| Crystal | Space group | System | lab value | Method | Remark | Result |
|---|---|---|---|---|---|---|
| GaAl₃P₃As | No. 156 | (11-20) face, 9.7 Å thin film | - | r2SCAN | - | calculated minimum direct band gap 2.171 eV |
| La₂YNi | No. 62 | neutral point defect Vac_Ni, simulation box of 32 atoms | - | HSE06 | - | calculated occupied-unoccupied gap 0.000 eV |
| Hf₈Sn | No. 139 | (100) face, 9.5 Å thin film | - | HSE06 | doubtful: it includes the strain energy of another functional's geometry | specific surface energy 2.12 J m⁻² |
| CdHg2Zn2Te5 | R3m | (010) surface, 6.7 Å film | - | SevenNet-0 (machine-learned potential) | - | specific surface energy 0.15 J m⁻² |
| Ca2Au2AsSb | P3m1 | (11-20) surface, 6.8 Å film | - | MVS | - | E_vac − E_CBM 3.05 eV |
| MgHgTe2 | P-4m2 | neutral Hg vacancy, 32-atom cell | - | PBEsol | - | calculated max. energy gap near E_F 0.708 eV; calculated occupied-unoccupied gap 0.000 eV |
| CaHe2ZrF6 | Fm-3m | - | - | PET-MAD-S 1.6+D3(BJ) (machine-learned potential) | - | Hill-averaged shear modulus G_H 14.96 GPa; VRH-averaged elastic modulus E 41.10 GPa; elastic stiffness c11 139.8 GPa; elastic stiffness c12 11.44 GPa; elastic stiffness c44 1.90 GPa; Poisson's ratio (Hill) 0.374 |
| HfSnS₄ | No. 26 | two-dimensional (2D) nanosheet, 1 ML | - | r2SCAN+D3(BJ) | - | formation energy -1.11 eV per atom |
| cubic Laves phase NbCo₂ | - | - | - | r2SCAN-L | - | N(E) within ~0.4 eV of E_F 1.534 states/eV per atom |
| In7AlP2Sb6 | Pm | Mg substituting for In (site 3 of 7), 1 in 14 | - | r2SCAN | - | lattice parameter a 8.988 angstrom; b lattice parameter 4.423 angstrom; length of lattice vector c 12.77 angstrom; average distance from the dopant site to its 4 nearest neighbors 2.745 angstrom; volume change per atom -0.680 % |
| Ag2BiO3 | Pnn2 | - | - | r2SCAN+D3(BJ)-ATM | - | formation energy -0.65 eV per atom |
| Co4AlB | I422 | - | - | MACE-MPA-0 (machine-learned potential) | - | volume 10.4 Å^3/atom |
| TiTaRu₂Al₄ | No. 99 | - | - | r2SCAN | - | lattice parameter a 4.104 angstrom; length of lattice vector c 7.412 angstrom; crystal density 7.167 g/cc; mean nearest-neighbour distance 2.673 angstrom; mean nearest-neighbour (NN) distance of ruthenium for a coordination number of 12 2.714 angstrom |
| In₂GaP₃ | No. 12 | - | - | PBEsol | - | N(E) within ~0.4 eV of E_F 0.474 states/eV per atom |
| Nb₂Rh₂AsP | No. 11 | - | - | LDA | - | calculated energy band gap 0.00 eV |
| La6IrSn2 | P-62m | (10-10) surface, 14.7 Å film | - | r2SCAN | - | N(E) within ~0.2 eV of E_F 1.056 states/eV per atom |
| Ta₇Mo | No. 123 | point defect Hf_Mo, 1/4 substitution | - | BEEF-vdW | doubtful: it includes the strain energy of another functional's geometry | substitution energy 0.52 eV |
| CrRu₃ | No. 59 | (001) face, 4.6 Å thin film | - | PBEsol | - | specific surface energy 2.98 J m⁻² |
| YIrSi₃ | No. 107 | (100) face, 8.3 Å thin film | - | r2SCAN | - | mean nearest-neighbour distance 2.469 angstrom; film thickness measured between the outermost atomic centers 6.426 angstrom; smallest interatomic separation 2.277 angstrom |
| V₂Pt₉Au | No. 123 | neutral point defect Va_Pt (site 3 of 4), simulation box of 24 atoms | - | r2SCAN | doubtful | net magnetic moment of the simulation cell (spin only) 1.929 μ_B |
| Ti₂Ga₅ | No. 127 | (100) face, 13.6 Å thin film | - | PET-OMat-S (machine-learned potential) | - | specific surface energy 1.40 J m⁻² |
| Ba2Bi | I4/mmm | As substituting for Bi, 1 in 10 | - | r2SCAN+SOC | doubtful: it includes the strain energy of another functional's geometry | substitution energy -0.12 eV |
| palladium diselenide | No. 205 | - | PdSe2 (Pbca): volume 21.20 Å³/atom (diffraction) | HSE06 | - | volume 19.9 Å^3/atom |
| MgScIrNi | F-43m | Au substituting for Ir, 1 in 8 | - | HSE06 | - | N(E) within ~0.4 eV of E_F 0.370 states/eV per atom |
| chromium diarsenide | No. 36 | (110) face, 8.8 Å thin film | - | BLYP | - | electron work function 3.92 eV |
| Hf₄GeC₂P | No. 187 | (11-20) face, 5.0 Å thin film | - | PET-OMat-S (machine-learned potential) | - | specific surface energy 2.21 J m⁻² |
| InGaPAs | P2221 | - | - | HSE06 | - | incompressibility 64 GPa |
| GdZnAsO | No. 129 | - | - | r2SCAN | - | calculated energy band gap 1.27 eV |
| Al6PAs5 | P-4m2 | neutral Al interstitial, 48-atom cell, from the pure elements | - | HSE06 | doubtful: it includes the strain energy of another functional's geometry | defect formation energy 4.32 eV |
| Fe2Pt2Pd5 | C2/m | (010) surface, 7.6 Å film | - | PBEsol | - | specific surface energy 2.14 J m⁻² |
| Ru₂CuO₆ | No. 136 | neutral point defect Hᵢ, simulation box of 36 atoms | - | r2SCAN | - | maximum atomic displacement in the host lattice 0.256 angstrom |
| NbSn2 | I4/mcm | (101) surface, 4.3 Å film | - | LDA | - | N(E) within ~0.2 eV of E_F 0.741 states/eV per atom |